PBE run on ZnO, (10-10) slab, d_slab = 11.2 Å finished: ionization energy = 5.78 eV; vs experimental value: ionisation energy = 8 eV ((10-10) face)
WC run on cubic BN, (110) slab, d_slab = 5.1 Å finished: ionization energy = 6.37 eV
r2SCAN+rVV10 run on InSb, (110) slab, d_slab = 6.9 Å finished: ionization energy = 4.77 eV; vs experimental value: ionisation energy = 4.77 eV (single crystal, (110) face, 300 K, p-type, 5e14 cm-3, photoelectric emission)
PBEsol run on rhombohedral ordered Mg0.5Zn0.5O [R3m, #160], (11-20) slab, d_slab = 4.9 Å finished: ionization energy = 5.50 eV